| formula | symmetry | expt. | theory | remark | result |
|---|---|---|---|---|---|
| AgHg2BSe4 | I-4 | - | r2SCAN+rVV10, harmonic | - | lowest optical phonon at Γ (negative if imaginary) by r2SCAN 6 cm⁻¹; highest phonon at Γ without the LO shift by r2SCAN 542 cm⁻¹; lowest phonon among the waves that double the cell (negative if imaginary) by r2SCAN 11 cm⁻¹; most imaginary phonon (negative, or 0 if there is none) by r2SCAN 0 cm⁻¹; top of the phonon spectrum by r2SCAN 561 cm⁻¹; mean phonon frequency by r2SCAN 167 cm⁻¹ |
| BiScO₄ | P2/c | - | r2SCAN, harmonic | - | lowest optical phonon at Γ (negative if imaginary) by r2SCAN 117 cm⁻¹; highest phonon at Γ without the LO shift by r2SCAN 674 cm⁻¹; lowest phonon among the waves that double the cell (negative if imaginary) by r2SCAN 68 cm⁻¹; most imaginary phonon (negative, or 0 if there is none) by r2SCAN 0 cm⁻¹; top of the phonon spectrum by r2SCAN 694 cm⁻¹; mean phonon frequency by r2SCAN 348 cm⁻¹ |
| Ho₂TeS₂ | Immm | - | r2SCAN, harmonic | - | lowest optical phonon at Γ (negative if imaginary) by r2SCAN 39 cm⁻¹; highest phonon at Γ without the LO shift by r2SCAN 311 cm⁻¹; lowest phonon among the waves that double the cell (negative if imaginary) by r2SCAN 23 cm⁻¹; most imaginary phonon (negative, or 0 if there is none) by r2SCAN 0 cm⁻¹; top of the phonon spectrum by r2SCAN 341 cm⁻¹; mean phonon frequency by r2SCAN 156 cm⁻¹ |
| orthorhombic Ca2Si | Pnma | - | r2SCAN, harmonic | - | lowest optical phonon at Γ (negative if imaginary) by r2SCAN 94 cm⁻¹; highest phonon at Γ without the LO shift by r2SCAN 270 cm⁻¹; lowest phonon among the waves that double the cell (negative if imaginary) by r2SCAN 55 cm⁻¹; most imaginary phonon (negative, or 0 if there is none) by r2SCAN 0 cm⁻¹; top of the phonon spectrum by r2SCAN 303 cm⁻¹; mean phonon frequency by r2SCAN 172 cm⁻¹ |
| Sc2GeN | P63/mmc | - | r2SCAN, harmonic | - | lowest optical phonon at Γ (negative if imaginary) by r2SCAN 91 cm⁻¹; highest phonon at Γ without the LO shift by r2SCAN 473 cm⁻¹; lowest phonon among the waves that double the cell (negative if imaginary) by r2SCAN 53 cm⁻¹; most imaginary phonon (negative, or 0 if there is none) by r2SCAN 0 cm⁻¹; top of the phonon spectrum by r2SCAN 517 cm⁻¹; mean phonon frequency by r2SCAN 277 cm⁻¹ |
| BaSr₅O₆ | C2/m | - | r2SCAN, harmonic | - | lowest optical phonon at Γ (negative if imaginary) by r2SCAN 91 cm⁻¹; highest phonon at Γ without the LO shift by r2SCAN 430 cm⁻¹; lowest phonon among the waves that double the cell (negative if imaginary) by r2SCAN 69 cm⁻¹; most imaginary phonon (negative, or 0 if there is none) by r2SCAN 0 cm⁻¹; top of the phonon spectrum by r2SCAN 463 cm⁻¹; mean phonon frequency by r2SCAN 210 cm⁻¹ |
| ZrTa₂N | P4/nmm | - | r2SCAN, harmonic | - | lowest optical phonon at Γ (negative if imaginary) by r2SCAN 77 cm⁻¹; highest phonon at Γ without the LO shift by r2SCAN 553 cm⁻¹; lowest phonon among the waves that double the cell (negative if imaginary) by r2SCAN 37 cm⁻¹; most imaginary phonon (negative, or 0 if there is none) by r2SCAN 0 cm⁻¹; top of the phonon spectrum by r2SCAN 560 cm⁻¹; mean phonon frequency by r2SCAN 235 cm⁻¹ |
| AgSn₂Sb₃ | Cc | - | r2SCAN+rVV10, harmonic | - | lowest optical phonon at Γ (negative if imaginary) by r2SCAN 27 cm⁻¹; highest phonon at Γ without the LO shift by r2SCAN 187 cm⁻¹; lowest phonon among the waves that double the cell (negative if imaginary) by r2SCAN 24 cm⁻¹; most imaginary phonon (negative, or 0 if there is none) by r2SCAN 0 cm⁻¹; top of the phonon spectrum by r2SCAN 189 cm⁻¹; mean phonon frequency by r2SCAN 114 cm⁻¹ |
| HfVF6 | Fm-3m | - | harmonic phonons (r2SCAN, with PBEsol+U's Born charges) | - | lowest optical phonon at Γ (negative if imaginary) by r2SCAN -11 cm⁻¹; highest phonon at Γ without the LO shift by r2SCAN 651 cm⁻¹; lowest phonon among the waves that double the cell (negative if imaginary) by r2SCAN -9 cm⁻¹; top of the phonon spectrum by r2SCAN 654 cm⁻¹ |
| Pd₃Pb₂Te | Cmcm | - | r2SCAN, harmonic | - | lowest optical phonon at Γ (negative if imaginary) by r2SCAN 25 cm⁻¹; highest phonon at Γ without the LO shift by r2SCAN 183 cm⁻¹; lowest phonon among the waves that double the cell (negative if imaginary) by r2SCAN 23 cm⁻¹; most imaginary phonon (negative, or 0 if there is none) by r2SCAN 0 cm⁻¹; top of the phonon spectrum by r2SCAN 184 cm⁻¹; mean phonon frequency by r2SCAN 94 cm⁻¹ |
| ScAl₂CON | P6₃mc | - | r2SCAN, harmonic | - | lowest optical phonon at Γ (negative if imaginary) by r2SCAN 102 cm⁻¹; highest phonon at Γ without the LO shift by r2SCAN 857 cm⁻¹; lowest phonon among the waves that double the cell (negative if imaginary) by r2SCAN 62 cm⁻¹; most imaginary phonon (negative, or 0 if there is none) by r2SCAN 0 cm⁻¹; top of the phonon spectrum by r2SCAN 857 cm⁻¹; mean phonon frequency by r2SCAN 461 cm⁻¹ |
| Dy₂Zr₂N₃ | C2/m | - | r2SCAN, harmonic | - | lowest optical phonon at Γ (negative if imaginary) by r2SCAN 118 cm⁻¹; highest phonon at Γ without the LO shift by r2SCAN 528 cm⁻¹; lowest phonon among the waves that double the cell (negative if imaginary) by r2SCAN 63 cm⁻¹; most imaginary phonon (negative, or 0 if there is none) by r2SCAN 0 cm⁻¹; top of the phonon spectrum by r2SCAN 532 cm⁻¹; mean phonon frequency by r2SCAN 281 cm⁻¹ |
| Ba₃BiN | P6₃/mmc | - | r2SCAN, harmonic | - | lowest optical phonon at Γ (negative if imaginary) by r2SCAN 31 cm⁻¹; highest phonon at Γ without the LO shift by r2SCAN 441 cm⁻¹; lowest phonon among the waves that double the cell (negative if imaginary) by r2SCAN 10 cm⁻¹; most imaginary phonon (negative, or 0 if there is none) by r2SCAN 0 cm⁻¹; top of the phonon spectrum by r2SCAN 441 cm⁻¹; mean phonon frequency by r2SCAN 117 cm⁻¹ |
| Ba₃Ta₄O₁₂ | Im-3m | - | r2SCAN, harmonic | - | lowest optical phonon at Γ (negative if imaginary) by r2SCAN 90 cm⁻¹; highest phonon at Γ without the LO shift by r2SCAN 733 cm⁻¹; lowest phonon among the waves that double the cell (negative if imaginary) by r2SCAN 79 cm⁻¹; most imaginary phonon (negative, or 0 if there is none) by r2SCAN 0 cm⁻¹; top of the phonon spectrum by r2SCAN 803 cm⁻¹; mean phonon frequency by r2SCAN 320 cm⁻¹ |
| ScHf₃N₂ | P-3m1 | - | r2SCAN, harmonic | - | lowest optical phonon at Γ (negative if imaginary) by r2SCAN 101 cm⁻¹; highest phonon at Γ without the LO shift by r2SCAN 522 cm⁻¹; lowest phonon among the waves that double the cell (negative if imaginary) by r2SCAN 39 cm⁻¹; most imaginary phonon (negative, or 0 if there is none) by r2SCAN 0 cm⁻¹; top of the phonon spectrum by r2SCAN 527 cm⁻¹; mean phonon frequency by r2SCAN 263 cm⁻¹ |
| NaCuTiS₃ | Pnma | - | r2SCAN, harmonic | - | lowest optical phonon at Γ (negative if imaginary) by r2SCAN 24 cm⁻¹; highest phonon at Γ without the LO shift by r2SCAN 384 cm⁻¹; lowest phonon among the waves that double the cell (negative if imaginary) by r2SCAN 17 cm⁻¹; most imaginary phonon (negative, or 0 if there is none) by r2SCAN 0 cm⁻¹; top of the phonon spectrum by r2SCAN 384 cm⁻¹; mean phonon frequency by r2SCAN 201 cm⁻¹ |
| B20 NiSi | P213 | NiSi (Pnma): highest zone-centre phonon = 398 cm⁻¹ (film, Raman scattering at room temperature) | r2SCAN, harmonic | - | lowest optical phonon at Γ (negative if imaginary) by r2SCAN 121 cm⁻¹; highest phonon at Γ without the LO shift by r2SCAN 389 cm⁻¹; lowest phonon among the waves that double the cell (negative if imaginary) by r2SCAN 106 cm⁻¹; most imaginary phonon (negative, or 0 if there is none) by r2SCAN 0 cm⁻¹; top of the phonon spectrum by r2SCAN 401 cm⁻¹; mean phonon frequency by r2SCAN 237 cm⁻¹ |
| DyPtGa2 | Cmcm | - | r2SCAN, harmonic | - | lowest optical phonon at Γ (negative if imaginary) by r2SCAN 75 cm⁻¹; highest phonon at Γ without the LO shift by r2SCAN 225 cm⁻¹; lowest phonon among the waves that double the cell (negative if imaginary) by r2SCAN 50 cm⁻¹; most imaginary phonon (negative, or 0 if there is none) by r2SCAN 0 cm⁻¹; top of the phonon spectrum by r2SCAN 234 cm⁻¹; mean phonon frequency by r2SCAN 131 cm⁻¹ |
| TaZn₃ | Pm-3m | - | r2SCAN, harmonic | - | lowest optical phonon at Γ (negative if imaginary) by r2SCAN 141 cm⁻¹; highest phonon at Γ without the LO shift by r2SCAN 224 cm⁻¹; lowest phonon among the waves that double the cell (negative if imaginary) by r2SCAN 85 cm⁻¹; most imaginary phonon (negative, or 0 if there is none) by r2SCAN 0 cm⁻¹; top of the phonon spectrum by r2SCAN 236 cm⁻¹; mean phonon frequency by r2SCAN 156 cm⁻¹ |
| Y₃AlN₂ | P6₃/mmc | - | r2SCAN+rVV10, harmonic | - | lowest optical phonon at Γ (negative if imaginary) by r2SCAN 46 cm⁻¹; highest phonon at Γ without the LO shift by r2SCAN 485 cm⁻¹; lowest phonon among the waves that double the cell (negative if imaginary) by r2SCAN -107 cm⁻¹; most imaginary phonon (negative, or 0 if there is none) by r2SCAN -107 cm⁻¹; top of the phonon spectrum by r2SCAN 498 cm⁻¹ |
| Sc₂TiPt₃ | P4/mmm | - | r2SCAN, harmonic | - | lowest optical phonon at Γ (negative if imaginary) by r2SCAN 45 cm⁻¹; highest phonon at Γ without the LO shift by r2SCAN 259 cm⁻¹; lowest phonon among the waves that double the cell (negative if imaginary) by r2SCAN -57 cm⁻¹; most imaginary phonon (negative, or 0 if there is none) by r2SCAN -57 cm⁻¹; top of the phonon spectrum by r2SCAN 308 cm⁻¹ |
| Pr₂SiN₃ | Cmce | - | r2SCAN, harmonic | - | lowest optical phonon at Γ (negative if imaginary) by r2SCAN -10 cm⁻¹; highest phonon at Γ without the LO shift by r2SCAN 1075 cm⁻¹; lowest phonon among the waves that double the cell (negative if imaginary) by r2SCAN 28 cm⁻¹; top of the phonon spectrum by r2SCAN 1077 cm⁻¹ |
| La₂Si₃O₉ | P6₃/m | - | r2SCAN, harmonic | - | lowest optical phonon at Γ (negative if imaginary) by r2SCAN 71 cm⁻¹; highest phonon at Γ without the LO shift by r2SCAN 1079 cm⁻¹; lowest phonon among the waves that double the cell (negative if imaginary) by r2SCAN 43 cm⁻¹; most imaginary phonon (negative, or 0 if there is none) by r2SCAN 0 cm⁻¹; top of the phonon spectrum by r2SCAN 1088 cm⁻¹; mean phonon frequency by r2SCAN 455 cm⁻¹ |
| In2CrTe4 | P-3m1 | - | r2SCAN+rVV10, harmonic | - | lowest optical phonon at Γ (negative if imaginary) by r2SCAN 20 cm⁻¹; highest phonon at Γ without the LO shift by r2SCAN 194 cm⁻¹; lowest phonon among the waves that double the cell (negative if imaginary) by r2SCAN 11 cm⁻¹; most imaginary phonon (negative, or 0 if there is none) by r2SCAN 0 cm⁻¹; top of the phonon spectrum by r2SCAN 194 cm⁻¹; mean phonon frequency by r2SCAN 109 cm⁻¹ |
| ScV₂Al₄ | I4/mmm | - | r2SCAN, harmonic | - | lowest optical phonon at Γ (negative if imaginary) by r2SCAN 164 cm⁻¹; highest phonon at Γ without the LO shift by r2SCAN 399 cm⁻¹; lowest phonon among the waves that double the cell (negative if imaginary) by r2SCAN 104 cm⁻¹; most imaginary phonon (negative, or 0 if there is none) by r2SCAN 0 cm⁻¹; top of the phonon spectrum by r2SCAN 399 cm⁻¹; mean phonon frequency by r2SCAN 254 cm⁻¹ |
| KPbVO4 | Pnma | - | r2SCAN, harmonic | - | lowest optical phonon at Γ (negative if imaginary) by r2SCAN -24 cm⁻¹; highest phonon at Γ without the LO shift by r2SCAN 899 cm⁻¹; lowest phonon among the waves that double the cell (negative if imaginary) by r2SCAN -22 cm⁻¹; most imaginary phonon (negative, or 0 if there is none) by r2SCAN -24 cm⁻¹; top of the phonon spectrum by r2SCAN 918 cm⁻¹ |
| AgAsO₃ | R-3 | - | r2SCAN, harmonic | - | lowest optical phonon at Γ (negative if imaginary) by r2SCAN 79 cm⁻¹; highest phonon at Γ without the LO shift by r2SCAN 725 cm⁻¹; lowest phonon among the waves that double the cell (negative if imaginary) by r2SCAN 28 cm⁻¹; most imaginary phonon (negative, or 0 if there is none) by r2SCAN 0 cm⁻¹; top of the phonon spectrum by r2SCAN 739 cm⁻¹; mean phonon frequency by r2SCAN 371 cm⁻¹ |
| TiS (titanium monosulfide) | P4/nmm | - | r2SCAN+rVV10, harmonic | relaxed again to a c axis 6% shorter than its try's | lowest optical phonon at Γ (negative if imaginary) by r2SCAN 51 cm⁻¹; highest phonon at Γ without the LO shift by r2SCAN 337 cm⁻¹; lowest phonon among the waves that double the cell (negative if imaginary) by r2SCAN -9 cm⁻¹; top of the phonon spectrum by r2SCAN 379 cm⁻¹ |
| Y₄AsTe₃ | Cmmm | - | r2SCAN, harmonic | - | lowest optical phonon at Γ (negative if imaginary) by r2SCAN 55 cm⁻¹; highest phonon at Γ without the LO shift by r2SCAN 214 cm⁻¹; lowest phonon among the waves that double the cell (negative if imaginary) by r2SCAN 40 cm⁻¹; most imaginary phonon (negative, or 0 if there is none) by r2SCAN 0 cm⁻¹; top of the phonon spectrum by r2SCAN 215 cm⁻¹; mean phonon frequency by r2SCAN 124 cm⁻¹ |
| NaReO4 | I41/a | - | r2SCAN+rVV10, harmonic | - | lowest optical phonon at Γ (negative if imaginary) by r2SCAN 83 cm⁻¹; highest phonon at Γ without the LO shift by r2SCAN 992 cm⁻¹; lowest phonon among the waves that double the cell (negative if imaginary) by r2SCAN 43 cm⁻¹; most imaginary phonon (negative, or 0 if there is none) by r2SCAN 0 cm⁻¹; top of the phonon spectrum by r2SCAN 993 cm⁻¹; mean phonon frequency by r2SCAN 374 cm⁻¹ |
| Pr₇Ni₈AlBi₈ | F-43m | - | r2SCAN, harmonic | - | lowest optical phonon at Γ (negative if imaginary) by r2SCAN 42 cm⁻¹; highest phonon at Γ without the LO shift by r2SCAN 225 cm⁻¹; lowest phonon among the waves that double the cell (negative if imaginary) by r2SCAN 22 cm⁻¹; most imaginary phonon (negative, or 0 if there is none) by r2SCAN 0 cm⁻¹; top of the phonon spectrum by r2SCAN 231 cm⁻¹; mean phonon frequency by r2SCAN 117 cm⁻¹ |
| Zr₅Pt₃ | P6₃/mcm | - | r2SCAN, harmonic | - | lowest optical phonon at Γ (negative if imaginary) by r2SCAN 13 cm⁻¹; highest phonon at Γ without the LO shift by r2SCAN 264 cm⁻¹; lowest phonon among the waves that double the cell (negative if imaginary) by r2SCAN 25 cm⁻¹; most imaginary phonon (negative, or 0 if there is none) by r2SCAN 0 cm⁻¹; top of the phonon spectrum by r2SCAN 264 cm⁻¹; mean phonon frequency by r2SCAN 118 cm⁻¹ |